{"compound": "VNi3Si2", "space_group": "P-6m2", "method": "r2SCAN meta-GGA", "unit-cell edge length a [angstrom]": 4.035, "cell parameter along the c axis [angstrom]": 4.886, "ρ [g/cm^3]": 6.826, "mean nearest-neighbor separation [angstrom]": 2.366}
{"compound": "Ca2PdH4", "space_group": "No. 139", "method": "DFT (PBEsol)", "elastic tensor component C13 [GPa]": 29.26, "elastic tensor component C33 [GPa]": 102.4, "elastic tensor component C44 [GPa]": 26.95, "Poisson's ratio (Voigt–Reuss–Hill average)": 0.243, "polycrystalline longitudinal sound velocity [km/s]": 5.027, "shear sound speed (polycrystalline) [km/s]": 2.928}
{"compound": "CaNiN", "space_group": "P4/mmm", "method": "MACE-MPA-0 (machine-learned potential)", "bulk modulus [GPa]": 94}
{"compound": "CV2", "space_group": "P-3m1", "system": "+2.4% uniaxial strain along [0001]", "method": "HSE06 hybrid DFT", "cell volume per atom [Å³ per atom]": 11, "experiment": "unstrained CV2 (Pbcn): volume = 10.99 Å³/atom (diffraction)"}
{"compound": "CdZr3O", "space_group": "No. 63", "method": "TM", "remark": "doubtful: it includes the strain energy of another functional's geometry", "E_form [eV/atom]": -1.2}
{"compound": "TiNiGe", "space_group": "No. 129", "method": "MACE-MPA-0 (machine-learned potential)", "E_form [eV/atom]": -0.6}
{"compound": "K4Au2PBi", "space_group": "No. 38", "method": "PET-OMAD-S (machine-learned potential)", "Hill shear modulus [GPa]": 7.94, "Young's modulus (Voigt–Reuss–Hill average) [GPa]": 20.97, "Poisson's ratio (Voigt–Reuss–Hill average)": 0.320, "polycrystalline longitudinal sound velocity [km/s]": 2.391, "shear sound speed (polycrystalline) [km/s]": 1.231, "elastic Debye temperature θD [K]": 130.2}
{"compound": "La2Co2PbGe3Si2", "space_group": "Cm", "method": "MACE-MPA-0 (machine-learned potential)", "E_form [eV/atom]": -0.5}
{"compound": "CsTaAs2O8", "space_group": "No. 12", "method": "GLLB-SC", "calculated band-gap energy [eV]": 5.9}
{"compound": "NaCu2VSe4", "space_group": "No. 111", "method": "MACE-MPA-0 (machine-learned potential)", "lowest zone-center optical phonon frequency (negative if imaginary) [cm-1]": 55.49}
{"compound": "Cs3TaSe3Te", "space_group": "No. 36", "method": "DFT-LDA", "electron effective mass m* [m_e]": 0.91}
{"compound": "Y4Pt3Ga", "space_group": "No. 25", "system": "+2% (001) biaxial strain", "method": "r2SCAN meta-GGA", "unit-cell edge length a [angstrom]": 3.893, "lattice constant b [angstrom]": 4.503, "cell parameter along the c axis [angstrom]": 10.46, "ρ [g/cm^3]": 9.149, "mean nearest-neighbor separation [angstrom]": 2.856, "shortest Ga–neighbor distance in the first coordination shell [angstrom]": 2.759}
{"compound": "ScIn2Te4", "space_group": "No. 166", "method": "MGGAC", "density of electronic states g(E) within roughly 0.2 eV on either side of the Fermi level [states/eV per atom]": 0.499}
{"compound": "hcp Kr", "space_group": "P63/mmc", "method": "HSE06+D3", "cell volume per atom [Å³ per atom]": 58}
{"compound": "VNbTaO6", "space_group": "No. 102", "method": "r2SCAN meta-GGA", "remark": "not the ground state", "ρ [g/cm^3]": 6.745, "mean nearest-neighbor separation [angstrom]": 1.996, "unit-cell edge length a [angstrom]": 4.774, "cell parameter along the c axis [angstrom]": 9.090, "mean distance between the niobium site and the 6 closest atoms [angstrom]": 2.006}
{"compound": "Pt4AuZn3", "space_group": "I4/mmm", "method": "vdW-DF2", "remark": "doubtful: it includes the strain energy of another functional's geometry", "E_form [eV/atom]": -0.4}
{"compound": "C17H10N5O8Se4", "space_group": "No. 2", "method": "DFT-LDA", "remark": "doubtful", "electron effective mass m* [m_e]": 6.75}
{"compound": "CsAgO", "space_group": "No. 139", "system": "lattice fixed to that of CsAuO", "method": "optB88-vdW", "calculated smallest direct gap [eV]": 1.555}
{"compound": "YSc2ZnN", "space_group": "No. 123", "method": "r2SCAN meta-GGA", "lowest zone-center optical phonon frequency (negative if imaginary) [cm-1]": 95.08}
{"compound": "arsenic dioxide", "space_group": "No. 53", "system": "at 6 GPa", "method": "HSE06+D3(BJ)", "density of electronic states g(E) within roughly 0.4 eV on either side of the Fermi level [states/eV per atom]": 0.007}
{"compound": "Ba2AgHg4Sb3", "space_group": "P-4m2", "method": "vdW-DF-cx", "remark": "doubtful", "density of electronic states g(E) within roughly 0.2 eV on either side of the Fermi level [states/eV per atom]": 0.376}
{"compound": "NaLi3PtO4", "space_group": "P1", "method": "r2SCAN+rVV10", "cell volume per atom [Å³ per atom]": 11}
{"compound": "RhPt5Ru4", "space_group": "No. 123", "method": "MACE-MPA-0 (machine-learned potential)", "remark": "without LO-TO splitting", "top zone-centre optical mode [cm-1]": 188}
{"compound": "Rb5AgAs2", "space_group": "No. 166", "method": "PET-OMat-S+D3(BJ) (machine-learned potential)", "Hill shear modulus [GPa]": 7.19, "Young's modulus (Voigt–Reuss–Hill average) [GPa]": 18.85, "elastic tensor component C11 [GPa]": 30.15, "elastic tensor component C12 [GPa]": 14.41, "elastic tensor component C13 [GPa]": 5.69, "elastic tensor component C33 [GPa]": 38.13}
{"compound": "ZrPt7", "space_group": "No. 225", "system": "uniaxial [111] strain of +3%", "method": "GFN1-xTB (tight binding)", "cell volume per atom [Å³ per atom]": 18}
{"compound": "Ta2MoS4Se2", "space_group": "No. 187", "system": "-1.5% (0001) biaxial strain", "method": "DFT-LDA", "cell volume per atom [Å³ per atom]": 19}
{"compound": "ordered PtS1.5Te0.5", "space_group": "No. 2", "system": "at 1 GPa", "method": "DFT (PBEsol)", "longest center-to-vertex distance in the Pt coordination polyhedron [angstrom]": 2.633, "ΔV/V0 [%]": -3.467}
{"compound": "LaAuCdAs2", "space_group": "No. 156", "method": "vdW-DF2", "cell volume per atom [Å³ per atom]": 29}
{"compound": "Fe5B2Si", "space_group": "No. 140", "system": "at 12 GPa", "method": "PET-OMat-S (machine-learned potential)", "cell volume per atom [Å³ per atom]": 9}
{"compound": "Ga4AlAs3Sb2", "space_group": "No. 44", "method": "HLE16", "electron effective mass m* [m_e]": 0.03}
{"compound": "Zn2V2Se3S3", "space_group": "No. 6", "method": "DFT-LDA", "density of electronic states g(E) within roughly 0.2 eV on either side of the Fermi level [states/eV per atom]": 0.525, "spin polarization near the Fermi level [%]": 78.20, "largest local magnetic moment (spin contribution) [Bohr magnetons]": 1.147}
{"compound": "PuAsTe", "space_group": "No. 129", "method": "DFT-LDA", "cell volume per atom [Å³ per atom]": 23}